First-principles data

ZrNbF6 [Fm-3m], -1% biaxial strain in the (111) plane | PW91 | mean atomic volume: 18.2 Å3/atom
Al₂Ru [Fm3̄m] | r2SCAN+rVV10 | single-crystal elastic constant C44: 44.35 GPa | VRH Poisson's ratio: 0.353 | speed of sound (longitudinal, polycrystalline): 6.148 km/s | speed of sound (shear waves, polycrystal): 2.928 km/s | θ_D from elastic constants: 386.3 K [measured: Al2Ru (orthorhombic TiSi2 type, Fddd): Debye temperature 520 K (ceramic, from elastic constants, ultrasonic pulse echo)]